DFT results

1. rhombohedral Mo3C2P [R32, rhombohedral], neutral C vacancy defect, 24-atom supercell: GGA-PBE average outward relaxation of the first-neighbor shell around the defect 0.074 Å, maximum atomic displacement in the host lattice 0.102 Å
2. rock-salt ScN [Fm-3m], neutral Sc vacancy, 32-atom cell: GGA-PBEsol electronic DOS in a window of about ±0.4 eV centered on the Fermi energy 0.255 states/eV per atom
3. cubic GaIn(110) slab [Pm-3m, cubic], 10.0 Å thick film: r²SCAN electronic DOS in a window of about ±0.2 eV centered on the Fermi energy 0.433 states/eV per atom
4. zinc-blende TiC(110) slab [F-43m, cubic], 11.6 Å thick film: LAK CBM depth below vacuum 3.29 eV
5. orthorhombic GeSi5(100) slab [Imm2, orthorhombic], H-capped slab of thickness 7.8 Å: GGA-PBEsol ionization energy 4.67 eV
6. tetragonal Ba2F2BrI [P4mm, tetragonal]: GGA-PBEsol lattice parameter a 4.500 Å, lattice constant c 7.844 Å, density ρ 5.430 g/cm³, average nearest-neighbor distance 2.908 Å, avg. distance from Br to its 8 NNs 3.405 Å
7. monoclinic GeSi3O8 [C2, monoclinic], neutral interstitial F atom, 24-atom supercell: PBEsol+U total magnetization of the cell 1 μ_B, largest on-site spin moment 0.334 μ_B
8. tetragonal InLiO2(001) slab [I41/amd, tetragonal], 9.3 Å thick film: HSE06@PBE ionization energy 6.21 eV
9. trigonal Cd6SSe5 [P3m1, trigonal], Se-site As (site 3 of 5), sublattice concentration 1/15: GGA-PBEsol ΔE_sub 2.01 eV
10. alpha-quartz GeO2(0001) slab, 19.0 Å thick film: PBE+rVV10L ionization energy 8.35 eV
11. TaNbCo6 [P4/mmm]: GGA-PBE lattice parameter a 3.632 Å, lattice constant c 7.262 Å
12. Mg3ZnO4 [C2/m]: HSE06+D3(BJ) computed lowest direct bandgap 5.242 eV
13. rhombohedral AlInSb2(11-20) slab [R3m, rhombohedral], 4.5 Å thick film: PET-OMat-S (machine-learned potential) γ_surf 0.36 J m⁻²
14. FeNbSb half-Heusler(110) slab, 4.2 Å thick film: SevenNet-0 (machine-learned potential) γ_surf 1.43 J m⁻²
15. β-MgCl2 [P-3m1, trigonal], ε_biaxial = +1%, strain plane (0001): rVV10 lattice parameter a 3.693 Å, lattice constant c 5.732 Å; vs measured: unstrained MgCl2 (P-3m1): a = 3.641, c = 5.927 Å (diffraction)
16. orthorhombic NbHf2N3 [Immm, orthorhombic]: rVV10 electronic DOS in a window of about ±0.2 eV centered on the Fermi energy 0.311 states/eV per atom
17. anatase-type ZrO2(001) slab, 16.2 Å thick film: GGA-PBE γ_surf 1.11 J m⁻²; vs measured: ZrO2 (amorphous): mean surface energy = 0.7 J/m² (surface enthalpy, derived from calorimetric data)
18. monoclinic AlIn4P3As2(010) slab [Cm, monoclinic], 4.2 Å thick film: HSE06@PBE ionization energy 5.78 eV
19. ZrHf2SeS5, neutral S vacancy defect (site 1 of 3) in a sheet, pure-element reservoirs, 36-atom supercell: PET-OMAD-S (machine-learned potential) formation energy E_f 2.79 eV
20. γ-Nb4N3 [I4/mmm, tetragonal]: LDA electronic DOS in a window of about ±0.4 eV centered on the Fermi energy 0.394 states/eV per atom
21. tetragonal NbAlBa3O7 [I4mm, tetragonal], neutral O vacancy defect (site 5 of 5), 24-atom supercell: GGA-PBEsol average outward relaxation of the first-neighbor shell around the defect 0.160 Å, maximum atomic displacement in the host lattice 0.160 Å
22. Ti3TaSi8 [Cm]: GGA-PBEsol lattice parameter a 7.036 Å, b 7.148 Å, lattice constant c 6.947 Å
23. FeCo, thin (100)-oriented layer, around 8 Å in thickness: GGA-PBE electronic DOS in a window of about ±0.2 eV centered on the Fermi energy 1.058 states/eV per atom, largest on-site spin moment 2.900 μ_B
24. cubic HoS [Fm-3m, cubic]: GGA-PBE cell volume per atom 21.7 Å^3/atom; vs measured: volume = 20.10 Å³/atom (diffraction)
25. orthorhombic ZnCd3Te2Se2 [Amm2, orthorhombic]: PET-OMAD-S+D3(BJ) (machine-learned potential) B_0 52 GPa
26. tetragonal Bi3AlGa2(100) slab [I-4m2, tetragonal], 9.0 Å thick film: GGA-PBE CBM depth below vacuum 3.92 eV
27. tetragonal Al4CuRu(100) slab [I422, tetragonal], 8.9 Å thick film: r²SCAN average nearest-neighbor distance 2.506 Å, geometric slab thickness excluding atomic radii 7.235 Å, shortest interatomic distance d_min 2.473 Å
28. Ga2CS [P3m1], Zn substituting for Ga (3-fold site), under +2% of biaxial strain in the (0001) plane (on the ordered crystal's own axes), 1 in 18: GGA-PBE lattice parameter a 3.607 Å, lattice constant c 6.197 Å, doped-site bond distance d_avg, averaged over the 3 nearest neighbours 2.140 Å, volume change per atom 0.159 %
29. trigonal In2PAs(11-20) slab [P3m1, trigonal], 8.4 Å thick film: PBE0@PBE computed band gap 2.55 eV
30. tetragonal TiHfO4 [I-4m2, tetragonal]: LDA maximum zone-centre vibrational frequency of the computational cell 875.9 cm^-1
31. tetragonal FeAgAs [P4/nmm, tetragonal]: GGA-PBE computed band gap 0.00 eV
32. monoclinic TiHfS2Se2 [Pm, monoclinic]: rev-vdW-DF2 (remark: doubtful: it includes the strain energy of another functional's geometry) formation energy from the elements -1.41 eV per atom